DFT results

Q: What does DFT-r2SCAN give for N3ScZr2 (Immm, #71)?
A: The λ_e-ph is 0.544 and the electron mean free path at 300 K is 7.586 nm.

Task: estimate the DFT-r2SCAN result for TiW (Imma, #74).
Answer: λ_e-ph 0.574 and electron mean free path at 300 K 3.715 nm

Q: What does DFT-PBEsol give for MoWB (Cmcm) (on the lattice of NbWB)?
A: The λ_e-ph is 0.492 and the electron mean free path at 300 K is 6.031 nm.

Task: estimate the DFT-r2SCAN result for AlAuSr2 (Amm2, #38).
Answer: λ_e-ph 0.440 and electron mean free path at 300 K 5.487 nm

Task: estimate the DFT-PBEsol result for orthorhombic SnTi3.
Answer: λ_e-ph 0.442 and electron mean free path at 300 K 2.415 nm

Task: estimate the DFT-r2SCAN result for In3Mg (Pm-3m, #221).
Answer: λ_e-ph 0.573 and electron mean free path at 300 K 12.29 nm

Q: What does DFT-r2SCAN give for PdPt (Pmmn, #59)?
A: The λ_e-ph is 0.423 and the electron mean free path at 300 K is 6.049 nm.

Q: What does DFT-r2SCAN give for Al3PtRu2 (Cmmm, #65)?
A: The λ_e-ph is 0.107 and the electron mean free path at 300 K is 40.21 nm.

Task: estimate the DFT-r2SCAN result for W6SiAs (Pm-3) (on the lattice of V6SiAs).
Answer: λ_e-ph 0.471 and electron mean free path at 300 K 8.607 nm

Q: What does DFT-PBEsol give for AlCu7 (Fm-3m, #225)?
A: The λ_e-ph is 0.173 and the electron mean free path at 300 K is 24.32 nm.

Q: What does DFT-r2SCAN give for Ag3Al (Pm-3m, #221) (in the unit cell of Ag3In)?
A: The λ_e-ph is 0.633 and the electron mean free path at 300 K is 9.050 nm.

Q: What does DFT-r2SCAN give for CaCu5 (F-43m, #216) (in the unit cell of LaCu5)?
A: The λ_e-ph is 0.795 and the electron mean free path at 300 K is 3.924 nm.

Q: What does DFT-r2SCAN give for Ag4InSr (F-43m, #216)?
A: The λ_e-ph is 0.522 and the electron mean free path at 300 K is 7.107 nm.

Task: estimate the DFT-r2SCAN result for NbRu4Ti3 (Pmmm, #47).
Answer: λ_e-ph 0.289 and electron mean free path at 300 K 17.32 nm

Q: What does DFT-r2SCAN give for Cu5Sc (F-43m, #216)?
A: The λ_e-ph is 0.407 and the electron mean free path at 300 K is 5.907 nm.

Q: What does DFT-r2SCAN give for CuMoTi (P4/nmm, #129) (-0.75% (100) biaxial strain)?
A: The λ_e-ph is 0.261 and the electron mean free path at 300 K is 10.07 nm.

Task: estimate the DFT-r2SCAN result for GeIrTi (F-43m, #216) (remark: doubtful).
Answer: λ_e-ph 1.507 and electron mean free path at 300 K 0.847 nm
Measurements on GeIrTi (Pnma) find an electron–phonon coupling constant of 0.48 (polycrystal, by McMillan's formula, McMillan formula from Tc and Debye temperature).

Task: estimate the DFT-r2SCAN result for IrPtW2 (Amm2, #38) (in the unit cell of W2PtAg) (remark: doubtful: the k-mesh, or the interpolation on it, may be too coarse).
Answer: λ_e-ph 1.013 and electron mean free path at 300 K 2.086 nm

Task: estimate the DFT-r2SCAN result for NV2W (C2/m, #12).
Answer: λ_e-ph 0.708 and electron mean free path at 300 K 3.409 nm

Q: What does DFT-r2SCAN give for VIr3 (Pm-3m)?
A: The λ_e-ph is 0.291 and the electron mean free path at 300 K is 11.46 nm.

Q: What does DFT-PBEsol give for B4MgSc (Pmma, #51) (superlattice period 2 + 2)?
A: The λ_e-ph is 0.232 and the electron mean free path at 300 K is 19.53 nm.

Task: estimate the DFT-PBEsol result for Sr2Ag3Al (Cm) (on the lattice of Sr2Zn3Al).
Answer: λ_e-ph 0.319 and electron mean free path at 300 K 6.247 nm

Q: What does DFT-r2SCAN give for MgPt2Sc2 (Immm, #71)?
A: The λ_e-ph is 0.518 and the electron mean free path at 300 K is 4.038 nm.

Task: estimate the DFT-r2SCAN result for AgMo3NbTa (Cmm2, #35).
Answer: λ_e-ph 1.254 and electron mean free path at 300 K 4.641 nm

Task: estimate the DFT-PBEsol result for Ta3CN2 (Cm).
Answer: λ_e-ph 0.305 and electron mean free path at 300 K 6.371 nm

Task: estimate the DFT-r2SCAN result for CSc6Y2 (Fm-3m, #225) (in the unit cell of Y2Sc6O) (remark: doubtful).
Answer: λ_e-ph 0.979 and electron mean free path at 300 K 1.163 nm

Q: What does DFT-r2SCAN give for rock-salt niobium monocarbide (Fm-3m, #225) (+1% (110) biaxial strain) (remark: doubtful)?
A: The λ_e-ph is 1.121 and the electron mean free path at 300 K is 2.758 nm.
In experiments on unstrained NbC (rock salt, Fm-3m), the electron–phonon coupling constant is 0.6 (powder, by McMillan's formula, specific heat and Tc with McMillan formula).

Q: What does DFT-r2SCAN give for YAlC (Cmcm)?
A: The λ_e-ph is 0.177 and the electron mean free path at 300 K is 20.26 nm.

Task: estimate the DFT-r2SCAN result for NTiZr2 (Immm, #71).
Answer: λ_e-ph 0.356 and electron mean free path at 300 K 5.025 nm

Task: estimate the DFT-r2SCAN result for BRh6Ti2 (Fm-3m, #225).
Answer: λ_e-ph 0.313 and electron mean free path at 300 K 7.135 nm

Q: What does DFT-PBEsol give for La4S2SeSi (P2/m, #10) (in the unit cell of Y4SiSeS2)?
A: The λ_e-ph is 0.281 and the electron mean free path at 300 K is 8.905 nm.

Task: estimate the DFT-r2SCAN result for CNTaW (Pmm2, #25) (remark: doubtful).
Answer: λ_e-ph 0.096 and electron mean free path at 300 K 41.58 nm